| Compound | Symmetry | Functional | Remark | Calculated VBM–CBM gap [eV] | experimental value |
|---|---|---|---|---|---|
| rhombohedral Lu3AlO6 | R-3 | DD-RSH-CAM with spin-orbit coupling | - | 7.61 | - |
| orthorhombic hafnium carbodiimide | Pbcn | G0W0 with spin-orbit coupling | - | 4.65 | - |
| HgBeTe2 | I-42d | HSE | - | 1.88 | - |
| FeAlO3 | R-3 | HSE | - | 3.51 | - |
| triclinic Ca3Al3N5 | P-1 | DD-RSH-CAM | - | 4.37 | - |
| SrAg2 | Imma | r²SCAN | - | 0.00 | - |
| monoclinic BaErAgS3 | C2/m | HSE | 4f levels left out | 1.87 | - |
| wurtzite-derived Mg2SbN3 | Cmc21 | HSE | - | 2.77 | - |
| orthorhombic barium bromate | Fdd2 | HSE06 with spin-orbit coupling | - | 6.08 | - |
| orthorhombic In3Te | Imma | HSE | - | 0.00 | - |
| monoclinic HgCdO2 | C2/m | HSE06 with spin-orbit coupling | - | 2.00 | - |
| pyrochlore cadmium pyrotantalate | - | HSE | - | 3.64 | band gap = 3.35 eV |
| FeAl3Si2 | I4cm | r²SCAN | - | 0.00 | - |
| tetragonal Ba2TeF2 | I4/mmm | HSE | - | 3.20 | - |
| tetragonal digallium pentatelluride | I4/m | HSEsol | - | 1.46 | Ga2Te5 (I4/m): smallest direct gap = 1.36 eV (film, optical absorption corrected for scattering) |
| orthorhombic CaGe2O5 | Pbam | DD-RSH-CAM with spin-orbit coupling | - | 6.43 | - |